Computed values

Ca2Pd4GaSn3 in P-4m2, No. 115
functional: DFT-r2SCAN
permittivity at 633 nm (ε1): -14
permittivity at 633 nm (ε2): 9.9

Sr2YAg in P4mm, No. 99
functional: DFT-r2SCAN
mean Bader charge (Sr): 0.75 e
mean Bader charge (Y): 0.53 e
mean Bader charge (Ag): -2.04 e

TbPuPBr2 in P3m1, No. 156
functional: r2SCAN+rVV10
net moment without 4f moments: 5.61 μB per formula unit
magnetisation without 4f moments: 0.47 T
spin polarisation at Fermi level percent without 4f moments: 33

Ti2MoIn in P4/mmm, No. 123
functional: DFT-r2SCAN
mean Bader basin volume (Ti): 11.6 Å³
mean Bader basin volume (Mo): 22.1 Å³
mean Bader basin volume (In): 24.3 Å³

Fe5Ni2 in I4/mmm, No. 139
functional: DFT-r2SCAN
interband ε2 (0.5 eV): 41
interband ε2 (0.75 eV): 27
interband ε2 (1 eV): 23
interband ε2 (1.25 eV): 23
interband ε2 (1.5 eV): 23
interband ε2 (2 eV): 22

ZnInSnS4 in Imma, No. 74
functional: DFT-r2SCAN
states at Fermi level with spin-orbit coupling: 0.28 per eV per atom

La2ZrIr4Ga3 in P-4m2, No. 115
functional: DFT-r2SCAN
interband ε2 (0.5 eV): 53
interband ε2 (0.75 eV): 34
interband ε2 (1 eV): 22
interband ε2 (1.25 eV): 28
interband ε2 (1.5 eV): 27
interband ε2 (2 eV): 17

cubic perovskite potassium niobium oxide
functional: DFT-r2SCAN
volume: 12.8 Å³/atom
experiment: KNbO3 (P4mm): volume = 12.98 Å³/atom (diffraction)

Cs2KUS4 in P2/m, No. 10
functional: DFT-HSE06
calculated least direct gap: 2.24 eV

C9H7Mo2N7O6 in P-1, No. 2
functional: r2SCAN+rVV10
elastic constant (C24): -1.6 GPa
elastic constant (C25): -5.0 GPa
elastic constant (C26): 0.8 GPa
elastic constant (C34): 13.1 GPa
elastic constant (C35): 22.0 GPa
elastic constant (C36): 3.8 GPa

Ba2CmTaO6 in R-3, No. 148
functional: r2SCAN shifted to the HSE06 gap
refractive index at long wavelengths: 2.04
electronic permittivity: 4.16
refractive index at 589 nm: 2.08
birefringence at long wavelengths: 0.017
birefringence at 589 nm: 0.019
Abbe number: 34

RbLiZrS3 in P21/m
functional: DFT-r2SCAN
nearest neighbours (Li–S): 2.36 Å
nearest neighbours (Zr–S): 2.47 Å
nearest neighbours (Rb–S): 3.35 Å

SrMg in C2/m, No. 12
functional: DFT-r2SCAN
quadrupole coupling size (Mg): 1.03 MHz
highest NQR line (Mg): 0.275 MHz

Ca2MgPtO6 in C2/m
functional: DFT-r2SCAN
magnetisation: 0.20 T
spin polarisation at Fermi level: -88 %

Hf2PdAl2 in P4/mbm, No. 127
functional: DFT-r2SCAN
colour CIELAB (L*): 77
colour CIELAB (a*): 0.00
colour CIELAB (b*): -1
colour CIELAB (C*): 1

Ba3Pd4In4 in I-43m
functional: DFT-r2SCAN
nearest neighbours (Pd–In): 2.66 Å
nearest neighbours (Ba–In): 3.45 Å